Simulation summary

SrCuO2 in Cmcm, at 15 GPa | SG4 | D(E) averaged from about 0.2 eV below to about 0.2 eV above E$_{F}$: 0.166 states/eV per atom
rhombohedral SnIr in No. 166 | HSEsol | computed band-gap energy: 0.00 eV
trigonal Ti$_{2}$NbSi$_{3}$C$_{6}$ in No. 156 | PET-OMat-S (machine-learned potential) | minimum optical phonon frequency ω$_{min}$ at the Γ point (imaginary modes negative): 61.07 cm-1
triclinic C$_{6}$H$_{12}$O$_{2}$ in No. 2 | HSE06+D3 | computed min. direct gap: 7.221 eV
wurtzite InP, +2.25% shear, axes [0001] and [1$\bar{1}$00] | optB86b-vdW | directionally averaged hole effective mass (harmonic mean): 0.136 m_0 [experimental value: InP (P63mc): hole mass 0.25 m_e (nanostructure, in the basal plane, magneto-photoluminescence up to 29 T)]
orthorhombic Mn$_{2}$CaO$_{3}$ in No. 71 | r2SCAN | directionally averaged hole effective mass (harmonic mean): 1.129 m_0 | maximum spin magnetic moment on a single atom: 4.528 μ_B
monoclinic ZrPbP$_{2}$O$_{8}$ in No. 12 | SevenNet-0 (machine-learned potential) | ΔE$_{f}$: -2.48 eV/atom
C6H4IN3 in Fdd2 | HSE06+D3(BJ) | volume: 13.0 Å^3/atom
hexagonal NiTiGe in No. 189 | PET-OMat-S (machine-learned potential) (remark: without LO-TO splitting) | highest phonon wavenumber at q = 0 (without LO–TO splitting): 300 cm-1
rhombohedral TiLa$_{2}$SrO$_{6}$ in No. 148 | PBEsol (remark: without LO-TO splitting) | highest phonon wavenumber at q = 0 (without LO–TO splitting): 655 cm-1
BaAu in Pnma | PBEsol | volume: 31.9 Å^3/atom [experimental value: volume 32.83 Å³/atom (diffraction)]
rhombohedral LaYSbBi in No. 160, ε_[11$\bar{2}$0] = +1%, uniaxial | BEEF-vdW | D(E) averaged from about 0.2 eV below to about 0.2 eV above E$_{F}$: 0.147 states/eV per atom
monoclinic Cd$_{5}$SnS$_{3}$TeSe$_{2}$ in No. 8 | r2SCAN | volume: 23.2 Å^3/atom
monoclinic Nb$_{13}$LiO$_{33}$ in No. 12, +2.25% shear, axes [100] and [010] | HSE06 | shear stress component: 0.399 GPa
monoclinic Al$_{5}$ScIn$_{2}$N$_{8}$ in No. 8 | r2SCAN (remark: without LO-TO splitting) | highest phonon wavenumber at q = 0 (without LO–TO splitting): 803 cm-1
orthorhombic Pb$_{2}$Sn$_{5}$Si$_{3}$ in No. 44 | r2SCAN | mass density: 5.814 g/cm3 | avg. NN distance r$_{NN}$: 2.687 angstrom | lattice constant a: 4.359 angstrom | cell length b: 4.445 angstrom | c lattice constant: 32.20 angstrom | average distance from the Pb site to its 4 nearest neighbors: 2.921 angstrom
tetragonal VGdO$_{4}$ in No. 141, biaxial ε$_{∥}$ = +1.5%, (100) plane | r2SCAN | magnetization M: 1.17 μB per atom
rhombohedral Al$_{4}$Cu$_{2}$Ti in No. 166, in the TiPt$_{2}$Al$_{4}$ lattice | PBEsol | D(E) averaged from about 0.2 eV below to about 0.2 eV above E$_{F}$: 0.391 states/eV per atom
rhombohedral Ge$_{2}$SSe in No. 160 | LDA (VWN) | computed band-gap energy: 0.30 eV [experimental value: Ge2SSe (alloy, Pnma): band gap 1.28 eV (optical absorption)]
tetragonal Cu$_{3}$CS$_{4}$ in No. 121, ε_[001] = -1%, uniaxial | r2SCAN | ⟨ε$_{⊥}$⟩: 0.382 %
monoclinic Ni$_{2}$Co$_{3}$Si$_{5}$ in No. 12, in the Co$_{3}$Pt$_{2}$Si$_{5}$ lattice | r2SCAN | avg. NN distance r$_{NN}$: 2.304 angstrom | average distance from the Ni site to its 12 nearest neighbors: 2.635 angstrom
monoclinic Sc$_{4}$GeSe$_{3}$ in No. 13 | PET-OMAD-S (machine-learned potential) | volume: 19.9 Å^3/atom
monoclinic Pt$_{4}$SnSe$_{10}$ in No. 12, at 3 GPa | LDA | computed band-gap energy: 0.00 eV
rocksalt InAs in No. 225 | HSE06 | bulk modulus B: 72 GPa [experimental value: bulk modulus 40.6 GPa (6-coordinate, high-pressure phase)]
tetragonal MoHf$_{2}$Cd in No. 123 | PET-MAD-S 1.6 (machine-learned potential) | ΔE$_{f}$: -0.12 eV/atom
thiourea (CH$_{4}$N$_{2}$S) in No. 62, at 8 GPa | LDA | computed band-gap energy: 2.71 eV
tetragonal SnMnTl$_{2}$Te$_{4}$ in No. 121, biaxial ε$_{∥}$ = -1%, (001) plane | HSE06 | computed band-gap energy: 1.02 eV
NiAs-type TiTe | HSE06 | volume: 20.6 Å^3/atom [experimental value: volume 20.34 Å³/atom (diffraction)]
RbCdInI4Br2 in C2, -0.75% biaxial strain in the (001) plane | HSE06 | computed band-gap energy: 2.99 eV
rocksalt SnTe | HSE06 | computed min. direct gap: 0.326 eV | median optical excitation energy: 1.668 eV [experimental value: band gap 0.3 eV (0 K)]
NTe in Cmcm | HSE06 | computed band-gap energy: 0.00 eV
monoclinic HgLi$_{2}$SiS$_{3}$Se in No. 8, Cm ordering, 50% unlike pairs | HSE06 | ΔE$_{f}$: -0.91 eV/atom